DFT results

r2SCAN gives LiMoIr6 (P4/mmm) a 1/α at 30.4 nm (TDDFT) of 11.9 nm, a 1/α at 58.4 nm (TDDFT) of 4.1 nm, a reflectance at a wavelength of 30.4 nm from time-dependent density functional theory of 2.0 % and a reflectance at a wavelength of 58.4 nm from time-dependent density functional theory of 30.0 %.
r2SCAN predicts that SrGaSi (I41md) has a V/N of 23.6 Å³/atom.
r2SCAN+rVV10 predicts that LiSiBO4 (R-3) has a V/N of 15.6 Å³/atom. As measured, LiSiBO4 (I-4) has a volume of 9.29 Å³/atom (diffraction).
r2SCAN predicts that GaSn2TaO8 (P2) has a magnetization M of 0.00 μ_B/atom.
r2SCAN gives ScPtZnGa (F-43m) a magnetization M of 0.00 μ_B/atom.
r2SCAN gives Nb2MoB2 (P4/mbm) a magnetization M of 0.00 μ_B/atom.
r2SCAN+rVV10, from the optical spectrum predicts that BaMgBiAs (I4/mmm) has an ω_p,intra of 3.54 eV.
r2SCAN+rVV10 predicts that Cs5Au2Cl3 (P2/m) has a ΔE_f of -1.52 eV atom⁻¹.
r2SCAN gives LiNbTe2 (P-3m1) a ΔE_f of -0.67 eV atom⁻¹.
an independent-particle absorption spectrum (r2SCAN+rVV10, shifted to HSE06's gap) predicts that Ba3NbAs3Se (Pnma) has a maximum theoretical power conversion efficiency (PCE) of a solar absorber layer 100 nm thick of 19.8 %, an optical birefringence at 589 nm of 0.597, a real refractive index (589 nm) of 4.13 and a calculated offset of the absorption edge above E_g of 0.26 eV.
PBEsol, harmonic gives Bi2O2Se (bismuth oxyselenide) (I4/mmm) a softest optical mode frequency at q = 0 in GGA-PBEsol (negative if unstable) of 53 1/cm, a highest zone-centre vibrational frequency in PBEsol neglecting LO–TO splitting of 431 1/cm, a lowest phonon frequency at cell-doubling q-points (PBEsol, negative if imaginary) of 21 1/cm, a GGA-PBEsol frequency of the leading phonon instability (negative, 0 if absent) of 0 1/cm, a highest lattice vibrational frequency ν_max at the PBEsol level of 498 1/cm and a mean vibrational frequency calculated with the PBEsol functional of 200 1/cm.
LDA gives Li2IrZn (F-43m) a crystallographic density D_x of 9.06 g/cm^3 and a DOS at the Fermi level of 0.28 per eV per atom.
r2SCAN+rVV10 predicts that CsGeSe3 (C2/c) has a magnetization M of 0.00 μ_B/atom.
DD-r2SCANH with spin-orbit coupling gives Pb3TeO4I2 (Amm2) a calculated energy gap of 2.58 eV.
r2SCAN+rVV10 gives K2Te (potassium telluride) (P-62m) a calculated smallest direct band-gap energy E_g,dir of 2.21 eV.
r2SCAN+rVV10 gives WGeAs (C2/m) a ΔE_f of -0.03 eV atom⁻¹.
rev-vdW-DF2 predicts that AsBrCl4 (P-43m) has a V/N of 34.2 Å³/atom.
r2SCAN+rVV10 gives LiBa2AgO4 (I4/mmm) a V/N of 15.8 Å³/atom.
r2SCAN gives AlB2-type titanium diboride a ΔE_f of -1.11 eV atom⁻¹. Experiment gives it a formation enthalpy of -71 kcal/mol (C32, hexagonal).
r2SCAN predicts that NaLiSiS3 (Cc) has a V/N of 21.6 Å³/atom.
r2SCAN+rVV10 gives La2GeF2 (P-3m1) a ΔE_f of -2.80 eV atom⁻¹.
r2SCAN predicts that Li3AlGe (R3m) has a width of the energy window where the principal components of Re ε differ in sign of 0.00 eV, a CIE 1976 a,b chroma of 3, a L* value of 77, a CIELAB a* of -2, a b* color value (+ yellow, − blue) of -2 and a minimum ħω_p over polarizations of 2.90 eV.
r2SCAN predicts that Re2TcB (Cmcm) has a ΔE_f of -0.26 eV atom⁻¹.
a calculation of effective masses (r2SCAN on HSE06's structure, without spin-orbit coupling) gives delafossite copper scandium oxide (R-3m) a ⟨m_h*⟩ (r²SCAN) of 2.27 mₑ, an electron density-of-states effective mass of 1.96 mₑ, an effective electron mass m_n* in the direction of lowest mass of 0.72 mₑ, a heaviest principal electron mass of 0.84 mₑ, an energy separation to the next conduction band at the CBM of 1.50 eV and a valence-band DOS effective mass of 13.38 mₑ.
r2SCAN predicts that Si2ON2 (disilicon dinitride oxide) (C2/c) has a ΔE_f of -1.45 eV atom⁻¹. Experimentally, Si2ON2 (Cmc21) has a formation enthalpy of -888 kJ/mol (powder, 298.15 K, Knudsen-cell mass spectrometry).
r2SCAN gives BaScO2(OH) (Pm) a high-frequency dielectric constant ε_∞ (r2SCAN) of 4.05.
r2SCAN gives ScZrPt2 (Fm-3m) a minimum ħω_p over polarizations of 6.34 eV, a fraction of incident solar radiation absorbed by a flat surface of 36 %, a −Re(ε)/Im(ε) at a wavelength of 633 nm of 0.80, an optical reflectivity at a wavelength of 633 nm of 61 %, a visible light transmittance of a film 10 nm thick of 51 % and a reflectance contrast between polarisations at 633 nm of 0 points.
optB86b-vdW predicts that Ba2BrF2 (P4/nmm) has a V/N of 28.3 Å³/atom.
r2SCAN gives Zr2N (P42/mnm) a V/N of 16.1 Å³/atom.
HSE06 predicts that RaPb2F6 (Immm) has a V/N of 18.9 Å³/atom.
r2SCANh predicts that AgSn2Se2I (R3m) has a V/N of 31.1 Å³/atom.
G0W0@r2SCAN gives Li2Cd3SiAs4 (P-42m) (start: r²SCAN) a smallest direct energy gap from single-shot GW with r²SCAN orbitals and eigenvalues of 0.97 eV and a difference between the direct and fundamental band gaps (G0W0 from r2SCAN) of 0.00 eV.